Calculated properties

According to DFT (r2SCAN), tetragonal MnFeSi₅ (space group No. 129) has a theoretical bandgap of 0.00 eV. At the hybrid DFT (HSE06) level, monoclinic Cs₃Hg₂SnBi (space group No. 11) shows a theoretical smallest direct band-gap energy E_g,dir of 0.89 eV and a theoretical SOC-corrected band gap of 0.89 eV. At the DFT (r2SCAN) level, orthorhombic MgHfZn₂ (space group No. 63) shows an E_form of -0.15 eV/atom. At the DFT (r2SCAN) level, orthorhombic ZrFe₄Si₂ (space group No. 58) shows a density of 6.55 g/cm³, a formation energy with respect to competing phases of 19 meV per atom, an atomization energy per atom of 5.22 eV/atom and a density of states at the Fermi level of 0.53 per eV per atom. Experimentally, ZrFe4Si2 (P42/mnm) has a density of 6.63 g/cm³. According to hybrid DFT (HSE06), tetragonal PtS (platinous sulfide) (space group No. 139) has an E_form of -0.48 eV/atom. In the lab, PtS (cooperite, P42/mmc) shows a formation enthalpy of -81.6 kJ/mol. At the r2SCAN+U level, FeGaRh2O6 (space group P-6m2) shows a largest atomic magnetic moment of 3.69 μB, a magnetic polarization J of 0.00 T and an energy of the lowest non-ferromagnetic order relative to the ferromagnetic state of -279 meV per magnetic atom. According to r2SCAN+rVV10, Mg5Cd2Fe2S10 (space group P-3m1) has a B_0 of 59 GPa. According to r2SCAN+U, Ni2CoMoO6 (space group C2/m) has an E_form of -1.43 eV/atom. According to DFT (r2SCAN), Ag2HfO3 (space group P63) has a volume per atom of 15.0 A^3/atom. According to HSE06+D3, trigonal Tl₆SeS₂ (space group No. 157) has a theoretical smallest direct band-gap energy E_g,dir of 1.52 eV, a theoretical SOC-corrected band gap of 1.13 eV, a density of 8.97 g/cm³ and a formation energy with respect to competing phases of -3 meV per atom. According to DFT (r2SCAN), the (110) surface of MnCoRhSb (space group F-43m) has a surface formation energy of 1.33 J m-2. According to DFT (r2SCAN), tetragonal Sr₄ScHO₅ (space group No. 82) has a magnetic moment per atom of 0.00 Bohr magnetons per atom. According to DFT (r2SCAN), the hexagonal Zr₅Pb₃O(101̄2) surface (space group No. 193) has an E_vac − E_F of 3.93 eV. At the r2SCAN+U level, monoclinic Cu₂MnSnO₄ (space group No. 12) shows a formation energy with respect to competing phases of 50 meV per atom. At the r2SCAN+rVV10 level, tetragonal Cu₂S (dicopper sulfide) (space group No. 96) shows an E_form of -0.20 eV/atom. When Cu2S (chalcocite, P21/c) is measured, the formation enthalpy is -0.275 eV/atom (298.15 K). According to DFT (r2SCAN), rhombohedral Co₇H (space group No. 166) has a largest atomic magnetic moment of 1.98 μB, a magnetic polarization J of 0.00 T, an absolute spin polarisation at the Fermi level of 0.00 % and an energy of the lowest non-ferromagnetic order relative to the ferromagnetic state of -13 meV per magnetic atom. At the SCAN level, B2 HfOs shows a volume per atom of 16.7 A^3/atom. In the lab, it shows a volume of 16.99 Å³/atom (diffraction). At the DFT (r2SCAN) level, monoclinic CaCeBiAuO₆ (space group No. 6) shows a theoretical smallest direct band-gap energy E_g,dir of 1.20 eV. At the DFT (r2SCAN) level, the monoclinic Li₂Mn₂GaTe₅(110) surface (space group No. 5) shows a surface formation energy of 0.33 J m-2. At the DFT (r2SCAN) level, trigonal YMnScAlO₆ (space group No. 157) shows a theoretical bandgap of 1.01 eV. At the DFT (r2SCAN) level, Ni2Cu3 (space group P4132) shows a B_0 of 175 GPa. According to r2SCAN+U, orthorhombic LiCoBr₂F (space group No. 72) has a theoretical smallest direct band-gap energy E_g,dir of 3.08 eV. At the DFT (r2SCAN) level, tetragonal NiPd₅Hg₄ (space group No. 123) shows a minimum optical phonon frequency at q = 0 of 35 cm-1 and a maximum zone-center phonon frequency without the nonanalytic correction of 204 cm-1. At the DFT (r2SCAN) level, rhombohedral Na₂NbSbO₆ (space group No. 146) shows a magnetic moment per atom of 0.00 Bohr magnetons per atom. According to DFT (r2SCAN), orthorhombic AlTiTaN₄ (space group No. 36) has a density of 7.69 g/cm³, a formation energy with respect to competing phases of 136 meV per atom, an atomization energy per atom of 6.44 eV/atom and a density of states at the Fermi level of 0.01 per eV per atom. At the r2SCAN+U level, rhombohedral Mn₃WO₆ (space group No. 148) (remark: the magnetic order is undecided) shows a largest atomic magnetic moment of 4.14 μB, a magnetic polarization J of 0.49 T and an energy of the lowest non-ferromagnetic order relative to the ferromagnetic state of -13 meV per magnetic atom. In the lab, Mn3WO6 (Ni3TeO6-type, R3) shows an ordered moment of 4.4 μB (for Mn, 5 K, neutron powder diffraction). According to DFT (r2SCAN), Sc3WN5 (space group R-3m) has a magnetic moment per atom of 0.00 Bohr magnetons per atom. According to DFT (r2SCAN), monoclinic LiBe₄P₃ (space group No. 8) has a shear elastic modulus of 48 GPa and an elastic modulus (E) of 121 GPa. At the r2SCAN+rVV10 level, tetragonal Ca₈FeBi₃ON₂ (space group No. 123) shows a shear elastic modulus of 43.9 GPa and an elastic modulus (E) of 105 GPa. According to DFT (r2SCAN), the (112) surface of Pd6CuCd5 (space group Immm) has an E_vac − E_F of 4.28 eV. At the DFT (r2SCAN) level, monoclinic Mg₃RuO₅ (space group No. 11) shows a largest atomic magnetic moment of 0.99 μB, a magnetic polarization J of 0.00 T and an absolute spin polarisation at the Fermi level of 0.00 %. At the DFT (r2SCAN) level, the orthorhombic CoPd₅Sb₃(102) surface (space group No. 38) (non-spin-polarized) shows a surface formation energy of 0.83 J m-2.